Crystal  Symmetry  System  lab value  Theory  Remark  Result
WVHfN₃  #156  at p = 4.5 GPa  -  r2SCAN  doubtful: the cell's symmetry or starting geometry may have kept it from a lower structure  electronic density of states near the Fermi level (within about 0.2 eV) 0.516 states/eV per atom
VCrO₄  #65  ε = -3% along [001], all other strain components zero  unstrained VCrO4 (Cmcm): ordered moment = 2.1 μB (powder, for Cr, 4.2 K, low-resolution neutron diffraction)  PBEsol  -  electronic density of states near the Fermi level (within about 0.2 eV) 0.352 states/eV per atom; near-E_F spin polarization 86.45 %; maximum spin magnetic moment on a single atom 2.192 μ_B
Co5Ge2Si3  C2/m  -  -  PBEsol  -  electronic density of states near the Fermi level (within about 0.2 eV) 0.562 states/eV per atom; near-E_F spin polarization -1.74 %; maximum spin magnetic moment on a single atom 0.556 μ_B
TaTiGe₂Si₂  #22  uniaxial strain ε = -2.25% along [100]  -  r2SCAN  -  electronic density of states near the Fermi level (within about 0.2 eV) 0.259 states/eV per atom; E_strain 8.060 meV atom⁻¹; uniaxial stress (+ tensile, − compressive) -7.622 GPa
sudburyite (PdSb)  -  under biaxial strain of +3% in the (101̄0) plane  -  PBE  -  electronic density of states near the Fermi level (within about 0.2 eV) 0.466 states/eV per atom; average in-plane stress (tensile positive) 3.088 GPa
TiTaC2  R3m  -1% biaxial strain in the (0001) plane  -  revPBE  -  electronic density of states near the Fermi level (within about 0.2 eV) 0.360 states/eV per atom; average v_F 4.867 10⁵ m/s
Bi₄Mn₂CaSr  #99  ε = +2.4% along [100], all other strain components zero  -  PBE  not the ground state; doubtful  electronic density of states near the Fermi level (within about 0.2 eV) 0.700 states/eV per atom
W2VS4Se2  -  sheet  -  PBEsol  -  electronic density of states near the Fermi level (within about 0.2 eV) 0.474 states/eV per atom; maximum spin magnetic moment on a single atom 0.002 μ_B